Within DFT (r2SCAN), the (110) surface of Fe3ZnC (Pm-3m) is found to have an E_surf of 2.13 J m⁻².

hexagonal β-copper thiocyanate was studied in hybrid DFT (HSE06), where its calculated band gap E_g equals 3.20 eV. As measured, CuSCN (P63mc) has a band gap of 3.6 eV.

Within DFT (r2SCAN), orthorhombic Tl2Ga2Se3S (Fmm2) is found to have a net spin moment of 0.00 μ_B/atom.

Within DD-RSH-CAM with spin-orbit coupling, In4Se3 (Pnnm) is found to have a calculated DD-RSH-CAM minimum direct gap minus fundamental gap of 0.02 eV.

Within DFT (r2SCAN), orthorhombic nickel(II) selenide (Cmcm) is found to have a ΔH_f of -0.25 eV/atom. When NiSe (phase not stated) is measured, the formation enthalpy is -14.1 kcal/mol (298 K).

Within DFT (r2SCAN), cubic HfCo5(331) surface (F-43m) is found to have an E_surf of 2.49 J m⁻².

orthorhombic Hf2Cd3In2Sn (Pmmm) was studied in DFT (r2SCAN), where its bulk modulus B equals 89 GPa.

tetragonal Na2Ni2N (P4/mmm) was studied in DFT (r2SCAN) (remark: the magnetic order is undecided), where its largest atom-resolved magnetic moment equals 0.53 Bohr magnetons, its magnetization equals 0.00 T, its modulus of the electron spin polarization P(E_F) equals 0.00 % and its magnetic energy difference ΔE = E_other − E_FM (lowest-energy other order) equals -3 meV per magnetic atom.